First-principles data

InGa₄P₂As₃ in Imm2 / MN12-SX / computed electronic band gap: 1.19 eV
Ta₂Pd₂GeSi in Pmc2₁ / r²SCAN+rVV10 / cell volume per atom: 15.2 Å³/atom
VPt₂S₆ in R3̄, spin-polarized, FM / HSE06 (remark: doubtful: the run may have ended in a false, metastable or unconverged electronic or spin state) / largest single-site spin moment (m_max): 1.659 μB
PbHg₂SeTe₂ in Cm / HSE06 / computed electronic band gap: 1.17 eV
ruthenium sesquisilicide in P4̄c2, keeping the Pt₂Si₃ lattice / PBEsol (remark: doubtful: the gap is so narrow that the bands may be crossed or inverted) / computed electronic band gap: 0.08 eV; vs lab value: unstrained Ru2Si3 (tetragonal (high-temperature), P-4c2): band gap = 0.44 eV (high-temperature phase, from resistivity, resistivity vs temperature)
Fe3CoNi8 in Cmmm / MEAM (force field) / bulk modulus: 190 GPa
Nb₃TeBr₇ in P3m1 / SevenNet-l3i5+D3(BJ) (machine-learned potential) / cell volume per atom: 27.0 Å³/atom
Gd₃RuO₇ in Cmcm, -0.75% isotropic strain within the (010) plane / PBEsol / cell volume per atom: 12.7 Å³/atom; vs lab value: unstrained Gd3RuO7 (Cmcm): volume = 13.11 Å³/atom (diffraction)
Na₂PdNiH₆ in P3̄m1 / BLYP (remark: doubtful: it includes the strain energy of another functional's geometry) / E_form: -0.16 eV atom⁻¹
rock-salt GeS in Fm-3m / r²SCAN / cell volume per atom: 19.5 Å³/atom; vs lab value: GeS (Pnma): volume = 20.48 Å³/atom (diffraction)
Nb₂TiTaC₄ in P3m1 / PBEsol / cell volume per atom: 12.4 Å³/atom
In₈AlGaP₆Sb₄ in C2, +4.5% shear deformation between [100] and [010] / PBEsol (remark: doubtful: the gap is so narrow that the bands may be crossed or inverted) / computed min. direct gap: 0.088 eV
Sr2CaGa2As4 in C2/m, -2.4% biaxial strain in the (001) plane / HSE06 / computed min. direct gap: 0.458 eV
barium carbonate in R32 / HSE06 / unit cell dimension a: 5.379 Å / cell length c: 10.20 Å / D_calc: 3.846 g/cm^3 / average nearest-neighbor distance ⟨dNN⟩: 1.569 Å; vs lab value: BaCO3 (Pnma): density = 4.29 g/cm³ (293 K)
V2TiTa2C5 in R3m / SevenNet-l3i5 (machine-learned potential) (remark: without LO-TO splitting) / ω_max(Γ): 695 cm-1
Ti in P6/mmm, +0.5% uniaxial strain along [0001] / HSE12s / ⟨vF⟩: 2.111 10⁵ m/s / strain energy per atom: 0.455 meV atom⁻¹ / uniaxial stress σ (positive in tension): 1.582 GPa
SrGe2Se3 in Immm / HSE06 / D_calc: 5.136 g/cm^3 / average nearest-neighbor distance ⟨dNN⟩: 2.846 Å / unit cell dimension a: 4.126 Å / b-axis lattice constant: 5.878 Å / cell length c: 12.53 Å / mean bond length between the Ge site and its 6 nearest neighbours: 2.894 Å
NbAg2 in Immm / LDA / cell volume per atom: 16.2 Å³/atom
La₄In₅Se₁₃ in Pbam / SevenNet-0 (machine-learned potential) / frequency of the lowest Γ-point optical mode (negative values denote imaginary frequencies): -30.08 cm-1
MnTe2 in Fd-3m / LDA (VWN) / net magnetic moment μ: 0.97 μB per atom
MoMn3 in Cmcm / optB86b-vdW+SOC / DOS within ~0.2 eV of EF: 1.192 states/eV per atom / largest single-site spin moment (m_max): 2.314 μB / max. abs. orbital moment on a single atom: 0.019 μB
VCu in P4/mmm / PBEsol / DOS within ~0.2 eV of EF: 1.175 states/eV per atom / ⟨vF⟩: 3.873 10⁵ m/s
LiHfRhSn in F4̄3m / HSE06 (remark: doubtful) / average electron effective mass: 2.08 m_0
Ga₂Al₂NSb₃ in C2 / MACE-MPA-0 (machine-learned potential) / cell volume per atom: 23.7 Å³/atom
HfMn₃Ga₈ in P3m1, at 1.5 gigapascals / r²SCAN / ΔV/V0: -1.754 %
R-niobium(V) oxide in C2/m / PBEsol / harmonic average of the effective mass of holes over crystal directions: 1.940 m_0
MgCdHg2Se4 in P3m1, P3m1 order with 30% unlike pairs / PET-OMat-S (machine-learned potential) / bulk modulus: 43 GPa
BaLuCuS₃ in Cmcm / r²SCAN / onset of the high-absorption region (α ≥ 10/μm): 3.412 eV / 589 nm reflectivity: 22.16 % / refractive index at 589 nm: 2.778 / imaginary part of the refractive index at 589 nm: 0.050 / refractive index at 193 nm: 2.385 / imaginary part of the refractive index at 193 nm: 1.450
Ag2UO4 in I4/mmm / PBEsol / computed min. direct gap: 1.226 eV
ZrMo₂SnS₈ in P2/m, at 4 gigapascals / rev-vdW-DF2 / DOS within ~0.4 eV of EF: 0.327 states/eV per atom
simple cubic phosphorus, at 2.5 gigapascals / LDA / cell volume per atom: 13.8 Å³/atom; vs lab value: P (Cmce) at ambient pressure: volume = 19.03 Å³/atom (293 K, diffraction)
PuRu₃C in Pm3̄m / r²SCAN / E_form: -0.22 eV atom⁻¹